Q: What does MACE-MPA-0 (machine-learned potential) give for MnZrO3 (space group R3c)?
A: The compression modulus is 162 GPa.

Q: What does DFT-PBE give for cubic perovskite PbMoO3 (space group Pm-3m)?
A: The compression modulus is 188 GPa.

Task: estimate the GFN1-xTB (tight binding) result for SnSi5 (space group P3m1) (on the lattice of GeSi5).
Answer: compression modulus 100 GPa

Task: estimate the SevenNet-l3i5+D3(BJ) (machine-learned potential) result for ZrPtP2Br2 (space group Pm) (remark: doubtful: it relaxed to a cell whose proportions differ from the given one's by over 8%).
Answer: compression modulus 24 GPa

Task: estimate the DFT (LDA) result for Sc4CN3 (space group Pm-3m).
Answer: compression modulus 208 GPa

Experiment gives Mg2Sn (Fm-3m) a bulk modulus of 41.3 GPa (single crystal, from measured single-crystal elastic constants).
Task: estimate the DFT (r2SCAN) result for antifluorite magnesium stannide.
Answer: compression modulus 47 GPa

Task: estimate the SevenNet-0+D3(BJ) (machine-learned potential) result for In5Ga3Se5S3 (space group Pm).
Answer: compression modulus 33 GPa

Task: estimate the MACE-MPA-0 (machine-learned potential) result for Mg2SSe (space group P-4m2).
Answer: compression modulus 52 GPa

Q: What does SevenNet-l3i5 (machine-learned potential) give for AlCu (space group P4/mmm) (remark: doubtful: it relaxed to a cell whose proportions differ from the given one's by over 8%)?
A: The compression modulus is 114 GPa.

Task: estimate the DFT-PBE result for HfNbN2 (space group P-6m2).
Answer: compression modulus 282 GPa

Q: What does SevenNet-l3i5 (machine-learned potential) give for MgZn7S8 (space group Pm)?
A: The compression modulus is 66 GPa.

Q: What does DFT-PBEsol give for GaAlNP (space group P3m1)?
A: The compression modulus is 110 GPa.